First-principles data

According to DFT (PBEsol), ordered PbHf0.5Ti0.5O3 (I4mm) (under 5 GPa) has a volume of 12.7 Å³ per atom. According to DFT (LDA), 1T-SnSe2 (P-3m1) (at 2 GPa) has a volume of 23.5 Å³ per atom. In the lab, SnSe2 (P-3m1) at ambient pressure shows a volume of 25.73 Å³/atom (diffraction).